Simulation summary

With PBE+U, we obtain for Rb2LiFeF6 (R-3m) a highest spin magnetic moment among all atomic sites of 4.420 μ_B.

With HSE06+D3(BJ), we obtain for PbCd5Se6 (P3m1) a calculated VBM–CBM gap of 1.56 eV.

Calculations on a sheet of Sb2SeTe2 (-1.5% in-plane biaxial strain) with PET-OMat-S (machine-learned potential) yield a strain energy E_s of 3.057 meV atom⁻¹ and a mean in-plane stress (σ_xx + σ_yy)/2 (negative in compression) of -1.038 N/m.

Calculations on In2GaSb3 (Cc) (biaxial ε_∥ = -1%, (010) plane) with PET-OMat-S+D3(BJ) (machine-learned potential) yield a mean atomic volume of 32.4 Å^3/atom.

Calculations on AuSb2 (gold diantimonide) (Fm-3m) with optB88-vdW yield a DOS within ~0.2 eV of E_F of 0.325 states/eV per atom, a mean Fermi velocity ⟨v_F⟩ of 11.15 10⁵ m/s, a C11 of 80.99 GPa, a C12 of 67.14 GPa and a C44 of -8.43 GPa.

With revTPSS, we obtain for HfTi2ZrO8 (Pmm2) (remark: doubtful: it includes the strain energy of another functional's geometry) an E_f of -3.23 eV per atom.

With PET-OMat-S (machine-learned potential), we obtain for ScAlN2 (P4/mmm) (at 9 GPa) a mean atomic volume of 9.8 Å^3/atom.

Calculations on NaCl-type barium sulfide (biaxial ε_∥ = +1.5%, (001) plane) with GW (G0W0 from LDA) yield a calculated VBM–CBM gap of 3.57 eV. As measured, unstrained BaS (Fm-3m) has a band gap of 3.78 eV.

Calculations on 4H-silicon carbide (P63mc) (under biaxial strain of -4.5% in the (0001) plane, other dimensions fixed) with DFT (PBEsol) yield an ε_s of 10.2. As measured, unstrained SiC (4H, P63mc) has a static permittivity of 9.66 (300 K).

Calculations on VReS4 (P-6m2) (biaxial ε_∥ = -1.5%, (0001) plane) with DFT-LDA yield a DOS within ~0.2 eV of E_F of 0.766 states/eV per atom.

With r2SCAN meta-GGA, we obtain for ordered Ge0.4Si0.6 (C2/m) (under biaxial strain of +2% in the (001) plane, other dimensions fixed) a hole effective mass (harmonic mean over directions) of 0.177 m_e and a direction-averaged in-plane stress σ_ip (positive for tension) of 3.952 GPa.

With PBE+D3(BJ), we obtain for NbWS3Se (P3m1) (biaxial ε_∥ = +1%, (0001) plane) a mean atomic volume of 18.9 Å^3/atom.

Calculations on MnP-type platinum monogermanide (shear strain of +2.4% between the [001] and [100] directions) with PET-OMAD-S (machine-learned potential) yield a strain energy E_s of 2.177 meV atom⁻¹ and a shear stress τ of 1.830 GPa.

With MACE-MPA-0 (machine-learned potential), we obtain for ZrWGa6 (C2/m) (+2% biaxial strain in the (010) plane) a strain energy E_s of 5.675 meV atom⁻¹ and a direction-averaged in-plane stress σ_ip (positive for tension) of 2.720 GPa.

Calculations on B20 chromium monosilicide with DFT (PBE) yield a DOS within ~0.2 eV of E_F of 1.046 states/eV per atom.

With AM05, we obtain for hcp lanthanum a mean atomic volume of 35.1 Å^3/atom. Experimentally, La (Fm-3m) has a volume of 37.03 Å³/atom (diffraction).

With SevenNet-l3i5 (machine-learned potential), we obtain for RuCo2Ni2Si10 (R-3m) (biaxial ε_∥ = -2%, (0001) plane) a mean atomic volume of 13.3 Å^3/atom.

With r2SCAN meta-GGA, we obtain for Ba3Mn2O6 (R-3c) a highest spin magnetic moment among all atomic sites of 4.430 μ_B.

Calculations on K2Li2AsBr (R3m) (under an applied pressure of 2 GPa) with DFT-LDA yield a mean atomic volume of 27.7 Å^3/atom.

Calculations on TaVSe5 (I4mm) (at 1 GPa) with DFT-LDA yield a DOS within ~0.2 eV of E_F of 0.658 states/eV per atom.

Calculations on PbSi2C2Sn (P3m1) with WC yield a DOS within ~0.2 eV of E_F of 0.310 states/eV per atom.

Calculations on rutile TiO2 (P42/mnm) (-1.5% biaxial strain in the (100) plane) with r2SCAN meta-GGA yield a strain energy E_s of 4.957 meV atom⁻¹ and a direction-averaged in-plane stress σ_ip (positive for tension) of -5.070 GPa.

Calculations on MnCoFe3Ni3 (P-4m2) with SevenNet-l3i5 (machine-learned potential) (remark: not the ground state) yield a bulk elastic modulus of 98 GPa.

Calculations on beta-molybdenum disilicide (+1.6% [1-100] uniaxial strain) with PET-OMAD-S (machine-learned potential) yield a strain energy E_s of 3.386 meV atom⁻¹ and a uniaxial normal stress (compression negative) of 5.010 GPa.

Calculations on ScGaO3 (R32) with revPBE (remark: doubtful) yield a hole effective mass (harmonic mean over directions) of 1.467 m_e.

With PBE+D4, we obtain for Sb2OSe2 (P4/nmm) a mean atomic volume of 22.1 Å^3/atom.

With DFT (PBE), we obtain for a sheet of BiInSb4Te9 (-1.6% in-plane biaxial strain) (remark: doubtful) an electron affinity (EA) of 4.26 eV.

With r2SCAN meta-GGA, we obtain for B2NAs (Pm) (shear strain of +4.5% between the [001] and [010] directions) a DOS within ~0.4 eV of E_F of 0.110 states/eV per atom, a strain energy E_s of 9.854 meV atom⁻¹ and a shear stress τ of 6.888 GPa.

Calculations on Zn3CdS3Se (Amm2) with DFT (PBE) yield a bulk elastic modulus of 60 GPa.

Calculations on Pd3Ni3GeSi2 (Pm) (+3% uniaxial strain along [100]) with DFT (PBEsol) yield a calculated VBM–CBM gap of 0.00 eV.

Calculations on a sheet of Hf2Se3S (-0.8% uniaxial strain along a shortest lattice vector) with revTPSS yield a hole effective mass (harmonic mean over directions) of 0.179 m_e.

Calculations on MnNi2P (Fm-3m) with r2SCAN meta-GGA yield a calculated VBM–CBM gap of 0.00 eV.